formula & symmetry & system & theory & calculated direct gap E$_g$,dir [eV] & expt. \\
\hline
magnesium scandium selenide & R-3m, rhombohedral & - & HSE06+D3(BJ) & 2.757 & MgSc2Se4 (Fd-3m): band gap = 2.3 eV (powder, optical absorption) \\
SrPb$_5$Te$_6$ & C2/m, monoclinic & fixed SrSn$_5$Te$_6$ cell & DFT-r2SCAN & 1.332 & - \\
SrSn$_4$Se$_5$ & Immm, orthorhombic & -2% [010] uniaxial strain & DFT-HSE06 & 0.449 & - \\
Cu$_2$ZnSiSeSTe$_2$ & Cm, monoclinic & - & DFT-r2SCAN & 0.460 & - \\
SnSi$_2$Ge$_3$ & Cm, monoclinic & +1% (001) biaxial strain & LC-ωPBE & 5.652 & - \\
BaCaAsBr & R-3m & on the lattice of BaCaSbBr & DFT-PBEsol & 1.984 & - \\
BaCdTe$_2$ & I-4m2, tetragonal & - & DFT-HSE06 & 1.716 & - \\
wurtzite aluminum phosphide & P6$_3$mc, hexagonal & +0.8% (0001) biaxial strain & r2SCAN50 & 5.425 & unstrained AlP (F-43m): smallest direct gap = 3.6 eV (298 K) \\
Si2CSn & Fmm2 & +3.6% biaxial strain in the (001) plane, other dimensions held & mBJ & 0.337 & - \\
MgZn$_3$O$_4$ & P-43m, cubic & -3% [001] uniaxial strain & MN15 & 4.738 & Mg0.25Zn0.75O (alloy, wurtzite, P63mc): band gap = 3.8 eV (film, 300 K, optical absorption) \\
zinc-blende SiGe & F-43m & +1% uniaxial strain along [110] & DFT-HSE06 & 2.482 & - \\
Au$_2$Ga$_2$Se$_3$S & Pm, monoclinic & fixed Au$_2$Al$_2$Se$_3$S cell & HSE06+D3 & 2.065 & - \\